| Formula | Space group | Theory | Result | experimental value |
|---|---|---|---|---|
| AgGaSnSe4 (silver gallium tin selenide) | I-4, No. 82 | AFQMC on the volume (with the RPA's size correction) | AFQMC equilibrium volume 26.59 Å³ per atom; relative change in cell volume on going from DFT to auxiliary-field QMC -3.2 %; B_AFQMC 30 GPa | - |
| ScAl3N4 | Cm | AFQMC on the volume (with the RPA's size correction) | AFQMC equilibrium volume 11.44 Å³ per atom; relative change in cell volume on going from DFT to auxiliary-field QMC 0.8 %; B_AFQMC 180 GPa | - |
| rock-salt SrPo | - | AFQMC on the volume (with the RPA's size correction) | AFQMC equilibrium volume 39.28 Å³ per atom; relative change in cell volume on going from DFT to auxiliary-field QMC -2.6 % | volume = 39.23 Å³/atom (diffraction) |
| CdGaAlTe4 | I-4 | AFQMC on the volume (with the RPA's size correction) | AFQMC equilibrium volume 31.96 Å³ per atom; relative change in cell volume on going from DFT to auxiliary-field QMC -2.8 %; B_AFQMC 34 GPa | - |
| cubic CsSnCl3 | Pm-3m | AFQMC on the volume (with the RPA's size correction and r²SCAN+rVV10's curve) | AFQMC equilibrium volume 33.88 Å³ per atom; B_AFQMC 28 GPa | volume = 33.35 Å³/atom (diffraction) |
| scheelite-type ZrGeO4 | - | AFQMC on the volume (with the RPA's size correction and r²SCAN's curve) | AFQMC equilibrium volume 10.39 Å³ per atom; B_AFQMC 240 GPa | volume = 10.41 Å³/atom (diffraction), bulk modulus = 238 GPa |
| Mg2GeO4 | Fd-3m | AFQMC on the volume (with the RPA's size correction and r²SCAN's curve) | AFQMC equilibrium volume 10.04 Å³ per atom; B_AFQMC 180 GPa | volume = 10.01 Å³/atom (diffraction), bulk modulus = 179 GPa (spinel, single crystal, 298 K, adiabatic) |
| Ba2O5Se | C2/m, No. 12 | AFQMC on the volume (with the RPA's size correction) | AFQMC equilibrium volume 18.30 Å³ per atom; relative change in cell volume on going from DFT to auxiliary-field QMC -2.1 %; B_AFQMC 33.9 GPa | - |
| KBaBiO4 (potassium barium bismuth oxide) | P4/nmm, No. 129 | AFQMC on the volume (with the RPA's size correction) | AFQMC equilibrium volume 17.31 Å³ per atom; relative change in cell volume on going from DFT to auxiliary-field QMC -0.5 %; B_AFQMC 65.2 GPa | - |
| chalcopyrite SnMgP2 | - | AFQMC on the volume (with the RPA's size correction) | AFQMC equilibrium volume 24.63 Å³ per atom; relative change in cell volume on going from DFT to auxiliary-field QMC -1.6 %; B_AFQMC 65 GPa | - |
| GaAlAsP | Cc | AFQMC on the volume (with the RPA's size correction) | AFQMC equilibrium volume 21.52 Å³ per atom; relative change in cell volume on going from DFT to auxiliary-field QMC -0.2 %; B_AFQMC 83.8 GPa | - |
| GaAl3N4 (gallium aluminum nitride) | Pm, No. 6 | AFQMC on the volume (with the RPA's size correction and r²SCAN's curve) | AFQMC equilibrium volume 10.75 Å³ per atom; B_AFQMC 203 GPa | - |
| Li2O | Fm-3m | AFQMC on the volume (with the RPA's size correction) | AFQMC equilibrium volume 8.06 Å³ per atom; relative change in cell volume on going from DFT to auxiliary-field QMC 1.1 %; B_AFQMC 88 GPa | volume = 8.26 Å³/atom (diffraction), bulk modulus = 75 GPa (antifluorite (alpha), powder XRD under pressure) |
| Si2BP | P2221, No. 17 | AFQMC on the volume (with the RPA's size correction) | AFQMC equilibrium volume 15.50 Å³ per atom; relative change in cell volume on going from DFT to auxiliary-field QMC 0.3 %; B_AFQMC 128.6 GPa | - |
| B3 BeS | - | AFQMC on the volume (with the RPA's size correction and r²SCAN+rVV10's curve) | AFQMC equilibrium volume 14.34 Å³ per atom; B_AFQMC 102 GPa | bulk modulus = 105 GPa |
| Mg2TeO5 | Cmcm, No. 63 | AFQMC on the volume (with the RPA's size correction) | AFQMC equilibrium volume 12.16 Å³ per atom; relative change in cell volume on going from DFT to auxiliary-field QMC -0.2 %; B_AFQMC 128.6 GPa | - |